RuPt (P4/mmm, no. 123); HSE06 hybrid DFT; lowest Γ-point phonon frequency excluding acoustic modes (imaginary reported as negative): 163.4 cm⁻¹
BaCu2 (P6/mmm); r2SCAN meta-GGA; density of states within about 0.2 eV of the Fermi energy: 0.420 states/eV per atom; mean carrier speed at the Fermi energy: 5.490 10⁵ m/s; isotropic shear modulus μ (Hill approximation): 19.85 GPa; Young's modulus (Voigt–Reuss–Hill average): 51.59 GPa; elastic tensor component C11: 72.86 GPa; elastic tensor component C12: 32.82 GPa
Ag2AlBS4 (I-4); DFT (PBEsol); effective mass of electrons: 0.23 m₀
Sc2In3AlN6 (C2/m, no. 12); B1WC; calculated smallest valence-to-conduction band gap at the same k-point: 3.301 eV
Ga4Te5S (Cm, no. 8); r2SCAN meta-GGA; hole effective mass m_h* harmonically averaged over directions: 0.322 m₀; maximum zone-centre vibrational frequency of the computational cell: 336.0 cm⁻¹; mixing energy relative to Ga2S3 and Ga2Te3 in the I41md structure: -3.737 meV per atom
LaPt4Zn (P-6m2, no. 187); AM05+SOC (remark: doubtful: it includes the strain energy of another functional's geometry); enthalpy of formation: -0.71 eV per atom
BSe (R-3m); PBEsol on HSE06 bands + spin-orbit coupling; direction-averaged μ_e at 300 K: 467.4 cm2/V·s; 300 K electron mobility parallel to the basal plane: 510.2 cm2/V·s; μ_h (⊥ c, 300 K): 181.6 cm2/V·s
CaGe (Cmcm, no. 63), under biaxial strain of +3% in the (001) plane; r2SCAN meta-GGA; a: 4.692 Å; b-axis length: 11.10 Å; length of lattice vector c: 3.960 Å; D_calc: 3.631 g cm⁻³; mean NN distance: 2.866 Å; minimum first-shell coordination distance d_min of Ge: 2.587 Å; vs experiment: CaGe (Cmcm): a = 4.57, b = 10.832, c = 3.998 Å (single crystal, 200 K, single-crystal X-ray diffraction, on the paper's own axes)
tin dibromide (SnBr2) (C2/m, no. 12), uniaxially strained by +1.5% along [100]; HSE06 hybrid DFT; calculated smallest valence-to-conduction band gap at the same k-point: 2.724 eV; vs experiment: unstrained SnBr2 (Pnma): band gap = 3.4 eV
HfRuI6 (P-31m, no. 162), under biaxial strain of -1.5% in the (0001) plane; rVV10; lowest Γ-point phonon frequency excluding acoustic modes (imaginary reported as negative): -46.75 cm⁻¹
KSbF6 (R-3); DFT (PBEsol); K_0: 13 GPa
calcium wolframate (CaWO4) (I4_1/a, no. 88), uniaxially strained by -2% along [001]; r2SCAN meta-GGA; ε(0): 10.5; vs experiment: unstrained CaWO4 (I41/a): static permittivity = 10 (ceramic, microwave frequency, sintered 1150 C)
TiRh5 (Cmmm), +2% uniaxial strain along [001], other dimensions held; DFT-LDA; density of states within about 0.2 eV of the Fermi energy: 1.081 states/eV per atom; strain energy: 7.279 meV per atom; stress along the uniaxial loading direction (positive for tension): 8.127 GPa
InGaS3 (P6_3/mmc, no. 194); r2SCAN+D3(BJ); effective mass of electrons: 0.09 m₀
Sc2Se2Te (Immm, no. 71); PET-OMat-S (machine-learned potential); lowest Γ-point phonon frequency excluding acoustic modes (imaginary reported as negative): 40.95 cm⁻¹
B2Al2NP3 (C2); PET-OMat-S (machine-learned potential); V/N: 13.4 Å^3/atom
Ga2TeSe (R3m, no. 160); HSE06+D3; a: 3.933 Å; length of lattice vector c: 25.51 Å; D_calc: 5.046 g cm⁻³; mean NN distance: 2.510 Å; minimum first-shell coordination distance d_min of Se: 2.515 Å; maximum first-shell bond length around selenium: 2.515 Å
MgZnAl (P-62m); DFT (PBEsol); lowest Γ-point phonon frequency excluding acoustic modes (imaginary reported as negative): 114.5 cm⁻¹; phonon-limited basal-plane resistivity at 300 K: 8.682 uOhm cm; phonon-limited resistivity along the c axis at 300 K: 7.174 uOhm cm; λ_ep: 0.362; average distance an electron travels between collisions at 300 K: 13.97 nm
β′-molybdic anhydride, under biaxial strain of -1% in the (001) plane; HSE06 hybrid DFT; calculated E_g: 2.62 eV; vs experiment: unstrained MoO3 (orthorhombic alpha-MoO3, Pnma): band gap = 3.2 eV
Ba2Al (I4/mmm, no. 139); HSE06 hybrid DFT; calculated E_g: 0.00 eV
dilithium oxide (Li2O) (Fm-3m, no. 225); rigid-ion Morse (force field); V/N: 8.2 Å^3/atom; vs experiment: volume = 8.26 Å³/atom (diffraction)
Cs2LiScCl6 (Fm-3m, no. 225), at p = 1 GPa; r2SCAN meta-GGA; V/N: 26.2 Å^3/atom; vs experiment: Cs2LiScCl6 (R-3m) at ambient pressure: volume = 27.66 Å³/atom (diffraction)
InBiS2 (R-3m); r2SCAN meta-GGA; D_calc: 6.139 g cm⁻³; mean NN distance: 2.919 Å; a: 4.118 Å; length of lattice vector c: 21.44 Å; avg. distance from In to its 6 NNs: 3.095 Å
As2Se3 (P-3m1), +0.8% biaxial strain in the (0001) plane; rev-vdW-DF2 (remark: without LO-TO splitting); highest optical phonon frequency at Γ: 243 cm⁻¹
Ba2CaRuO6 (I4/m, no. 87); mBEEF (remark: not the ground state); net magnetization: 0.20 μ_B/atom
Mg2SiGeAs4 (I-4, no. 82); DFT (PBEsol); V/N: 23.9 Å^3/atom
Cd2Hg3Te5 (I-4m2); DFT-LDA (remark: doubtful: it includes the strain energy of another functional's geometry); enthalpy of formation: -0.16 eV per atom
SrAgZn2Si2 (P-3m1, no. 164); DFT-LDA; density of states within about 0.2 eV of the Fermi energy: 0.436 states/eV per atom
LuMoO4F (P-1, no. 2); r2SCAN meta-GGA (remark: doubtful); hole effective mass m_h* harmonically averaged over directions: 6.006 m₀
Cd5PbSSe5 (R3, no. 146), with the lattice vectors of Cd5HgSSe5; r2SCAN meta-GGA; mean NN distance: 2.609 Å; ⟨d⟩ from the Pb site to its 4 NNs: 2.880 Å
CsHgInBr6 (P312, no. 149), with the lattice vectors of CsHgInCl6; DFT (PBEsol); lowest Γ-point phonon frequency excluding acoustic modes (imaginary reported as negative): 12.37 cm⁻¹; average ε_∞: 3.787; orientationally averaged refractive index in the long-wavelength limit: 1.946; birefringence (n_e − n_o): -0.161
WNiB (Cmcm, no. 63), with the lattice vectors of TaNiB; r2SCAN meta-GGA; density of states within about 0.2 eV of the Fermi energy: 0.497 states/eV per atom; direction-averaged Drude plasma frequency: 4.841 eV; mean ρ_0 × λ over crystal directions: 10.36 10⁻¹⁶ Ω m²